Computed values

1. Sn2Ni3Cu2 [#8], (010) surface plane, 3.9 Å slab: DFT-HSE06 density of states within about 0.2 eV of the Fermi level 0.530 states/eV per atom
2. RuZr2Ge2 [#127], (100) surface plane, 6.4 Å slab: r²SCAN+D3(BJ) density of states within about 0.2 eV of the Fermi level 0.657 states/eV per atom
3. BiLu2O2 [#139], (101) surface plane, 3.6 Å slab: r²SCAN+D3(BJ)-ATM density of states within about 0.2 eV of the Fermi level 0.319 states/eV per atom
4. Sc3SbSe2 [C2/c], (010) surface, 17.6 Å film: vdW-DF3-opt1 density of states within about 0.2 eV of the Fermi level 0.613 states/eV per atom
5. RuSrGe3 [#194], (10-10) surface plane, 10.6 Å slab: r²SCAN+rVV10 density of states within about 0.2 eV of the Fermi level 0.605 states/eV per atom
6. MnFeGe [Pnma], (001) surface, 11.2 Å film: HISS density of states within about 0.2 eV of the Fermi level 0.310 states/eV per atom, spin polarisation near the Fermi level 5.39 %, largest spin moment on one atom 4.107 μB
7. CoLaSb2 [#129], (101) surface plane, 8.0 Å slab: DFT-PBEsol density of states within about 0.2 eV of the Fermi level 0.595 states/eV per atom, spin polarisation near the Fermi level 0.24 %, largest spin moment on one atom 0.726 μB
8. PdNiAu2Sn6 [P21/c], (010) surface, 6.4 Å film: DFT-r2SCAN density of states within about 0.2 eV of the Fermi level 0.405 states/eV per atom
9. Sc2YS3 [#164], (11-20) surface plane, 5.6 Å slab: DFT-PBEsol density of states within about 0.2 eV of the Fermi level 0.601 states/eV per atom
10. Sc3GeTe2 [#70], (010) surface plane, 8.5 Å slab: DFT-r2SCAN density of states within about 0.2 eV of the Fermi level 0.399 states/eV per atom
11. InNiPdY, (110) thin film, ~9 Å thick: optB88-vdW density of states within about 0.2 eV of the Fermi level 0.619 states/eV per atom
12. Au2La3Si4 [#12], (110) surface plane, 7.9 Å slab: DFT-HSE06 density of states within about 0.2 eV of the Fermi level 0.234 states/eV per atom
13. NbLi2F6 [#162], (11-20) surface plane, 9.9 Å slab: DFT-HSE06 density of states within about 0.2 eV of the Fermi level 0.553 states/eV per atom
14. AlZnPtRu [#216], (110) surface plane, 12.7 Å slab: DFT-r2SCAN (remark: doubtful) density of states within about 0.2 eV of the Fermi level 0.470 states/eV per atom
15. Al4Np [#74], (100) surface plane, 4.4 Å slab: DFT-PBEsol (remark: not the ground state; doubtful) density of states within about 0.2 eV of the Fermi level 1.984 states/eV per atom, spin polarisation near the Fermi level 63.90 %
16. LaScAgGa [F-43m]: r²SCAN+SOC density of states within about 0.2 eV of the Fermi level 0.832 states/eV per atom, mean Fermi velocity 2.321 10⁵ m/s
17. L10 NiCo: DFT-PBEsol density of states within about 0.2 eV of the Fermi level 1.107 states/eV per atom, mean Fermi velocity 3.356 10⁵ m/s, spin polarisation near the Fermi level -73.30 %, largest spin moment on one atom 1.650 μB [lab value: NiCo (alloy, Fm-3m): ordered moment = 1.8 μB (for Co, neutron diffuse scattering)]
18. InRu3Sc2 [#65]: DFT-r2SCAN density of states within about 0.2 eV of the Fermi level 0.883 states/eV per atom
19. Y5TeSe5 [#12], (010) surface plane, 8.6 Å slab: DFT-r2SCAN density of states within about 0.2 eV of the Fermi level 0.345 states/eV per atom
20. NiPdP, (100) thin film, ≈14-Å-thick layer with the outermost Ni substituted by Co, indices in the ordered crystal's lattice basis: DFT-r2SCAN density of states within about 0.2 eV of the Fermi level 0.527 states/eV per atom
21. Ir2Nb2Mg [#127], (100) surface plane, 15.3 Å slab: DFT-r2SCAN density of states within about 0.2 eV of the Fermi level 0.826 states/eV per atom
22. SnTaS4 [#12], free-standing 2D crystal, 1-layer: r²SCAN+D3(BJ) density of states within about 0.2 eV of the Fermi level 0.407 states/eV per atom
23. ordered Zr0.5Ti0.5C [#166], (11-20) surface plane, 9.5 Å slab: DFT-r2SCAN density of states within about 0.2 eV of the Fermi level 0.253 states/eV per atom
24. NiBa2O4 [#139]: HISS (remark: doubtful: the average over energy may be far from the value at the Fermi level itself, and can even change the other way) density of states within about 0.2 eV of the Fermi level 0.155 states/eV per atom
25. SnVO2 [#166], (11-20) surface plane, 7.6 Å slab: DFT-HSE06 density of states within about 0.2 eV of the Fermi level 0.115 states/eV per atom, largest spin moment on one atom 2.109 μB
26. MoPd2 [Cmcm], (100) surface, 12.3 Å film: DFT-PBEsol density of states within about 0.2 eV of the Fermi level 1.095 states/eV per atom
27. Ga2Rh2Y, (100) thin film, ~8 Å thick, indexed on the ordered crystal's axes: DFT-r2SCAN density of states within about 0.2 eV of the Fermi level 0.463 states/eV per atom
28. Al3CoRhIr [#99]: DFT-PBEsol density of states within about 0.2 eV of the Fermi level 0.288 states/eV per atom, spin polarisation near the Fermi level 10.54 %, shear modulus (Hill average) 122.5 GPa, Young's modulus (Hill average) 309.1 GPa, elastic constant C11 353.6 GPa, elastic constant C12 146.9 GPa
29. PdPtTe4 [#12], (110) surface plane, 11.9 Å slab: r²SCAN+D3(BJ) density of states within about 0.2 eV of the Fermi level 0.418 states/eV per atom
30. TaHfN2 [#164]: DFT-HSE06 density of states within about 0.2 eV of the Fermi level 0.327 states/eV per atom, mean Fermi velocity 5.978 10⁵ m/s
31. AgW5, (010) thin film, t_film ≈ 14 Å, surface ∥ parent {100}_cubic: DFT-r2SCAN density of states within about 0.2 eV of the Fermi level 0.931 states/eV per atom
32. Co2Ge [#62], (100) surface plane, 9.9 Å slab: DFT-r2SCAN density of states within about 0.2 eV of the Fermi level 0.531 states/eV per atom, spin polarisation near the Fermi level -55.62 %, largest spin moment on one atom 1.980 μB